[DFT (PBEsol)] K3Pt3Si2Bi (P-62m): ΔE_f = -0.13 eV per atom
[r2SCAN meta-GGA] tetragonal Pt12Zr (I4/mmm): total magnetic moment per atom = 0.00 Bohr magnetons per atom
[DFT (PBEsol)] monoclinic BaGeLaPd4Si3 (P2_1/m): shear modulus μ = 37 GPa, Young's modulus = 98 GPa
[HSE06 with spin-orbit coupling where it matters, at 300 K] chalcopyrite CuAlS2 (I-42d): density of states effective mass of holes calculated with the HSE06 hybrid functional = 1.31 m_e
[r2SCAN meta-GGA] Sr7Al4O12Te (P4/mmm): average volume per atom = 14.3 A^3/atom
[r2SCAN+rVV10] CaTbGaTe4 (Pnma), (101) surface (remark: 4f levels left out): IP = 5.18 eV
[r2SCAN meta-GGA] triclinic Hf5Mg2O12 (02-1) (P1): surface energy σ = 1.18 J m⁻²
[r2SCAN meta-GGA] rhombohedral Au2Hf3N6Zr4 (R-3m): average volume per atom = 13.5 A^3/atom
[r2SCAN+rVV10, against HSE06's band edges] monoclinic ordered Tl3CdBr1.5Cl3.5 (Pm), sulfur substituting for chlorine (S_Cl): deepest defect energy level (above the VBM or below the CBM, whichever is closer) = 0.46 eV, depth of the impurity acceptor level above the top of the valence band = 0.46 eV
[HSE06 hybrid DFT] La2InAlO6 (P21/c): calculated E_g (direct) = 5.98 eV, calculated E_g (with SOC) = 5.73 eV, ρ = 6.88 g/cm³, E_hull (compound itself excluded from the hull) = 39 meV per atom
[r2SCAN meta-GGA] Ti2NbOs2Au2 (I4/mmm), (001) surface (remark: on (001), next to Au): r2SCAN H2O(g) dissociative chemisorption barrier = 1.07 eV, r2SCAN E_act for H2O_ads dissociation = 1.30 eV, TS energy for H2O bond scission calculated with the r2SCAN meta-GGA = 1.07 eV, dissociative chemisorption energy of H2O with fragments on neighbouring sites at the r²SCAN level = 0.61 eV
[HSE06 hybrid DFT] orthorhombic LaO14Ta5 (Pmma): calculated energy gap = 4.30 eV
[DFT (PBEsol)] monoclinic H2Mo6O3S5Sr2 (P2_1/m): ρ = 4.92 g/cm³, E_hull (compound itself excluded from the hull) = 93 meV per atom, total density of states (TDOS) at E_F = 0.04 per eV per atom
[r2SCAN meta-GGA] AgMoO3 (R-3c): ρ = 7.19 g/cm³, E_hull (compound itself excluded from the hull) = 142 meV per atom, cohesive energy of the solid = 4.92 eV per atom
[evGW0] rhombohedral ordered Sn1.25Ge0.75O3 (R-3): calculated energy gap = 4.43 eV
[r2SCAN meta-GGA] ScTi2Ni4Pd5 (P4/mmm), (112) surface, no spin: surface energy σ = 2.12 J m⁻²
[r2SCAN meta-GGA] rhombohedral iron(III) sulphate (Fe2(SO4)3) (R-3): maximum on-site magnetic moment = 3.99 μ_B, μ_0M_s = 0.00 T, energy of the lowest non-ferromagnetic order relative to the ferromagnetic state = -29 meV per magnetic atom; vs expt.: Fe2(SO4)3 (monoclinic, P21/c): ordered moment = 4.52 μB (for Fe, neutron diffraction)
[HSE06 hybrid DFT] triclinic ordered CuIn0.5Al0.5Se1.5S0.5 (P1): calculated energy gap = 1.63 eV
[HSE06 hybrid DFT] trigonal MgN2Zr (P3m1): calculated energy gap = 3.30 eV
[r2SCAN meta-GGA] hexagonal Ba3O4 (P6_3mc): E_hull (compound itself excluded from the hull) = 73 meV per atom
[r2SCAN meta-GGA] orthorhombic Ba29MoO32 (Cmmm): ΔE_f = -2.69 eV per atom
[r2SCAN meta-GGA] trigonal CrIn28Mg3N32 (P3m1): ΔE_f = -0.17 eV per atom
[r2SCAN+rVV10] monoclinic Mg2O3Zn (C2/c): bulk elastic modulus = 178 GPa
[r2SCAN meta-GGA] Mg2Zn2TeS3 (P-4m2): ΔE_f = -1.17 eV per atom
[r2SCAN meta-GGA] orthorhombic Ca8Cu3N6O6Y4 (Immm): shear modulus μ = 80 GPa, Young's modulus = 197 GPa
[r2SCAN+rVV10] tetragonal Ba2O7Ta2 (I4/mmm): ΔE_f = -3.22 eV per atom
[r2SCAN meta-GGA] orthorhombic Rb2S2Se3ThZn2 (Cmcm): bulk elastic modulus = 26 GPa
[r2SCAN meta-GGA] orthorhombic GaO36Ti17 (Cmmm): average volume per atom = 10.4 A^3/atom
[r2SCAN+rVV10] TlSe-type thallium indium sulfide (I4/mcm): average volume per atom = 25.3 A^3/atom; vs expt.: TlInS2 (P63/mmc): volume = 23.43 Å³/atom (diffraction)
[r2SCAN meta-GGA] trigonal Cu3KSe2 (P-3m1): r2SCAN high-frequency relative permittivity = 5.67
[a search for surface states (r2SCAN)] CuAlTeS (Cc), face: (1 1 0): calculated energy range of the band gap covered by surface states = 0.23 eV, calculated intrusion of filled surface bands into the bulk gap = 0.00 eV, calculated energy depth to which empty surface states extend into the bandgap = 0.23 eV
[r2SCAN meta-GGA] hexagonal C3In2N6 (P6_3/mcm), silver in an interstitial position (Ag_i): volume occupied by a single inserted Ag atom = 10.7 Å^3, Ag-induced change in net cell magnetic moment (one atom added) = 0.00 μ_B